DFT results

r2SCAN+D3(BJ) predicts that the neutral V<sub>Se</sub> defect (site 2 of 3) in a sheet of ZrSSe (24-atom cell) (remark: doubtful: the moment doesn't fit the electron count, so bands are partly filled on this k-mesh) has a total spin moment per cell of 0.518 μB and a maximum local spin moment of 0.087 μB. GLLB-SC predicts that zinc tungstate (space group P2/c) has a theoretical minimum direct band gap of 4.804 eV. SevenNet-0 (machine-learned potential) predicts that the (010) surface of GeSiN2O (space group Cc) (11.4 Å film) has an E<sub>surf</sub> of 1.76 J/m². PBE gives the AlGa<sub>2</sub>As<sub>3</sub>(010) surface (space group Imm2) (12.2 Å film) an average nearest-neighbor distance of 2.478 Å, a slab thickness d between the centres of the outermost atoms of 10.64 Å and a shortest interatomic distance of 2.465 Å. PBEsol predicts that the CdMgSe<sub>2</sub>(11-20) surface (space group R-3m) (7.9 Å film) has a theoretical minimum direct band gap of 0.553 eV. PBE predicts that the N<sub>O</sub> defect (next to 2 Mg and 2 Zn) in Zn<sub>3</sub>MgO<sub>4</sub> (space group Pmm2) (6.25% N) (remark: doubtful) has a total spin moment per cell of 1 μB and a maximum local spin moment of 0.564 μB. PBEsol predicts that the Al<sub>5</sub>GaTi<sub>6</sub>(001) surface (space group C2/m) (11.8 Å film) has an average nearest-neighbor distance of 2.764 Å, a slab thickness d between the centres of the outermost atoms of 9.850 Å and a shortest interatomic distance of 2.751 Å. PBEsol gives the (001) surface of VSi2 (space group Fddd) (10.4 Å film) an electronic density of states near the Fermi level (within about 0.2 eV) of 0.776 states/eV per atom. revTPSS gives the (110) surface of MgO (space group Fm-3m) (9.0 Å film) a conduction band minimum below the vacuum level of 2.44 eV. Measurements on MgO (Fm-3m) find an electron affinity of 1 eV. MACE-MPA-0+D3(BJ) (machine-learned potential) predicts that SnBa<sub>6</sub>SiO<sub>10</sub> (space group I-42m) has a formation energy per atom of -2.81 eV atom⁻¹. PBEsol gives β-quartz GeO2 (space group P6222) an atomic volume of 16.7 Å3/atom. Experimentally, GeO2 (P42/mnm) has a volume of 9.22 Å³/atom (diffraction). LDA gives the (11-20) surface of AuCu2 (space group P-3m1) (5.4 Å film) a theoretical band gap of 0.00 eV. RPBE gives the (010) surface of Nb2Se3 (space group P21/m) (6.9 Å film) (remark: doubtful: it includes the strain energy of another functional's geometry) an E<sub>surf</sub> of 0.56 J/m². PBE gives the Al<sub>2</sub>Ni<sub>3</sub>Sb<sub>2</sub>(010) surface (space group Cm) (5.9 Å film) an average nearest-neighbor distance of 2.481 Å, a slab thickness d between the centres of the outermost atoms of 4.584 Å and a shortest interatomic distance of 2.381 Å. r2SCAN+SOC gives a neutral Cu vacancy in ThCu2H2 (space group P6/mmm) (30-atom cell) an electronic density of states near the Fermi level (within about 0.4 eV) of 0.411 states/eV per atom. Stillinger-Weber (force field) predicts that Zn<sub>3</sub>Cd<sub>2</sub>S<sub>3</sub>Te<sub>2</sub> (space group R3m) has a c<sub>44</sub> of 27.21 GPa. LDA gives a sheet of alpha-germanium selenide (space group Pnma) (1 layer) an ionization potential of 4.97 eV. Experiment gives GeSe (orthorhombic layered, Pnma) an ionisation energy of 5.48 eV (XPS). LDA gives a sheet of 4H-tin disulfide (5 layers) an energy of cleavage of 0.21 J/m². LDA predicts that the P<sub>S</sub> defect (next to 3 Hf) in ZrHfS<sub>4</sub> (space group P-3m1) (under +1.5% of biaxial strain in the (0001) plane, 1 in 16) (remark: doubtful) has a total spin moment per cell of 0.002 μB and a maximum local spin moment of 0.000 μB. PBE predicts that the (001) surface of rock-salt TiC (space group Fm-3m) (6.5 Å film) has an E<sub>surf</sub> of 1.67 J/m². When TiC (Fm-3m) is measured, the mean surface energy is 1.19 J/m² (polycrystal). MACE-MPA-0 (machine-learned potential) predicts that the (11-20) surface of HgCd2S2Se (space group P3m1) (4.2 Å film) has an E<sub>surf</sub> of 0.18 J/m². PBE+D3(BJ) predicts that a sheet of SnTaSe<sub>4</sub> (space group P2/m) (1 layer) has a WF of 5.26 eV. HSE06 predicts that the neutral V<sub>Hf</sub> defect in a sheet of SnHf<sub>2</sub>S<sub>6</sub> (27-atom cell) has a theoretical widest DOS gap near the Fermi level E<sub>F</sub> of 2.126 eV and a theoretical energy gap between occupied and unoccupied states of 2.126 eV. PBE gives the rock-salt magnesium selenide(110) surface (space group Fm-3m) (11.7 Å film) an average nearest-neighbor distance of 2.628 Å, a slab thickness d between the centres of the outermost atoms of 9.999 Å and a shortest interatomic distance of 2.572 Å.